First-principles data

## 2H-MoTe$_2$ (P6$_3$/mmc), uniaxial strain ∥ [11$\bar{2}$0]: +2%
vdW-DF-cx results
theoretical lowest direct bandgap: 0.932 eV
observed: unstrained MoTe2 (P63/mmc): smallest direct gap 1.06 eV (spectroscopic ellipsometry)

## HfZrNi$_2$Sn$_2$ (R3m)
GW (G0W0 from PBE) results
theoretical lowest direct bandgap: 1.156 eV

## Cs$_2$BaSnI$_6$ (P4/m)
HSE06@PBE results
theoretical lowest direct bandgap: 2.186 eV

## ScCu2GaO4 (P-3m1), +1.5% biaxial strain in the (0001) plane
r2SCAN results
theoretical lowest direct bandgap: 1.914 eV

## Sn$_2$SSe$_3$ (P$\bar{3}$m1), uniaxial strain ∥ [1$\bar{1}$00]: -2%
HSE06@PBE results
theoretical lowest direct bandgap: 1.452 eV

## HfZrGe$_2$O$_8$ (Pmm2)
HSE06@PBE results
theoretical lowest direct bandgap: 2.424 eV

## cubic BaF$_2$
PBE results
theoretical lowest direct bandgap: 6.647 eV
observed: smallest direct gap 11.0 eV (far-UV reflectance)

## ZrGeO$_4$ (P4/nbm)
HSE06 results
theoretical lowest direct bandgap: 5.436 eV

## Sc$_4$Al$_3$N$_7$ (R$\bar{3}$m)
HSE06 results
theoretical lowest direct bandgap: 2.844 eV

## In2Ga6TeSe7 (P3m1), +1.8% shear strain between [1-100] and [0001]
HSE06@PBE results
theoretical lowest direct bandgap: 1.008 eV

## GeSiO$_4$ (Cmmm), (001)-plane biaxial strain: +1%
r2SCAN results
theoretical lowest direct bandgap: 3.707 eV

## PtAsF (P3m1), at 2 GPa
GW (G0W0 from PBE) results
theoretical lowest direct bandgap: 1.888 eV